DFT results

In experiments on C6H16O14 (P-1), the volume is 7.50 Å³/atom (295 K, diffraction). C6H16O14 in No. 2 was studied in HSE06+D3, where its V/N equals 7 Å3/atom. Ca2CrP3 in No. 2 was studied in PBEsol, where its V/N equals 19 Å3/atom.